Compound  Symmetry  Case  observed  Functional  Remark  Result
hexagonal Na6SbBi  P-6m2  +2% uniaxial strain along [0001], other dimensions held  -  DFT (PBEsol)  -  calculated bandgap energy 0.00 eV
Mg2TlGa  F-43m  -  -  DFT (r2SCAN)  doubtful  mean magnitude of the group velocity on the Fermi surface 9.863 10⁵ m/s
cubic NiSi2  Fm-3m  -3% uniaxial strain along [001]  -  DFT (r2SCAN)  without LO-TO splitting  maximum zone-center phonon frequency (no LO-TO splitting) 373 cm-1
orthorhombic AuCoGeSi  Pmn2_1  -3.6% biaxial strain in the (010) plane  -  DFT (PBEsol)  -  atomic volume 14.2 Å3/atom
monoclinic NiIrGeSi  P2_1/m  -  -  DFT (PBE)  -  N(E) within ~0.2 eV of EF 0.296 states/eV per atom
hexagonal Sc2Lu2Si3  P-6m2  at 4 GPa  -  DFT (PBEsol)  -  lattice parameter a 4.410 Å; lattice parameter c 9.638 Å; mass per unit volume 5.360 g/cm^3; mean distance to the closest neighbouring atom 2.574 Å; min. Si–1NN distance 2.410 Å; longest Si bond length in the first coordination shell 2.644 Å
hexagonal BAs  P-6m2  -  BAs (F-43m): band gap = 1.8 eV (approximate value)  GLLB-SC  -  calculated bandgap energy 0.99 eV
trigonal ZnMg2O3  P-3m1  +1% biaxial strain in the (11-20) plane  -  optB88-vdW  -  atomic volume 9.9 Å3/atom
orthorhombic ordered NiGe0.5Si0.5  Pmn2_1  -  -  PET-OMat-S (machine-learned potential)  -  atomic volume 12.9 Å3/atom
rhombohedral CoRh  R-3m  -  -  DFT (PBE)  -  N(E) within ~0.2 eV of EF 1.488 states/eV per atom; mean magnitude of the group velocity on the Fermi surface 3.473 10⁵ m/s; spin polarisation in the vicinity of the Fermi level -32.92 %; maximum atom-resolved spin moment 1.875 μB; energy relative to the P-6m2 phase 27.46 meV atom⁻¹
TiSnS4  P-3m1  -  -  GW (G0W0 from PBE)  -  calculated min. direct gap 1.596 eV
CdHg3Se2Te2  Pm  -  -  DFT (LDA)  -  calculated bandgap energy 0.00 eV
rhombohedral Ni2PtTeO6  R3  -0.8% uniaxial strain along [11-20]  -  DFT (PBE)  -  lattice parameter a 5.347 Å; lattice parameter c 14.06 Å; mass per unit volume 7.716 g/cm^3; mean distance to the closest neighbouring atom 2.065 Å; min. Ni–1NN distance 2.051 Å; longest Ni bond length in the first coordination shell 2.154 Å
Sn3Ge  P-4m2  -2.4% biaxial strain in the (001) plane  -  DFT (r2SCAN)  without LO-TO splitting  maximum zone-center phonon frequency (no LO-TO splitting) 222 cm-1
bcc Ta  -  +2% biaxial strain in the (001) plane  unstrained Ta (Im-3m): volume = 18.06 Å³/atom (diffraction)  spline MEAM (force field)  -  atomic volume 18.7 Å3/atom
trigonal InSc2Y3Sb6  P3m1  -  -  PET-OMAD-S (machine-learned potential)  -  elastic modulus C44 37.57 GPa; Poisson's ratio νH in the Hill approximation 0.312; vL (polycrystal) 3.992 km/s; transverse acoustic velocity vT in polycrystalline form 2.087 km/s; Debye characteristic temperature from elastic data 231.2 K
rhombohedral SbBN2  R3  -  -  MACE-MPA-0+D3(BJ) (machine-learned potential)  -  atomic volume 15.3 Å3/atom
rhombohedral MoTi4N5  R-3m  -1% biaxial strain in the (0001) plane  -  DFT (PBE)  -  lattice parameter a 2.966 Å; lattice parameter c 37.70 Å; mass per unit volume 6.199 g/cm^3; mean distance to the closest neighbouring atom 2.113 Å; min. Ti–1NN distance 2.095 Å; longest Ti bond length in the first coordination shell 2.121 Å
rhombohedral FeBiO3  -  +2.4% biaxial strain in the (0001) plane  -  DFT (PBEsol)  doubtful  directionally averaged hole effective mass (harmonic mean) 4.106 m₀
sphalerite ZnTe  -  -1.5% biaxial strain in the (001) plane  unstrained ZnTe (F-43m): volume = 28.08 Å³/atom (diffraction)  PBE+D3  -  atomic volume 28.5 Å3/atom
tetragonal In2Ba3O5F2  I4/mmm  -  -  DFT (PBEsol)  -  atomic volume 16.5 Å3/atom
tetragonal AlNi12Pt3  P4/mmm  -  -  DFT (PBE)  -  formation energy per atom -0.15 eV per atom
orthorhombic ordered In0.75Al0.25P  Pmm2  -  In0.75Al0.25P (alloy, P63mc): band gap = 2.05 eV (nanostructure, 300 K, cathodoluminescence)  PBE0@PBE  -  calculated min. direct gap 2.566 eV
monoclinic Cu3Ni  C2/m  -  -  DFT (PBEsol)  -  average distance from the Ni site to its 12 nearest neighbors 2.496 Å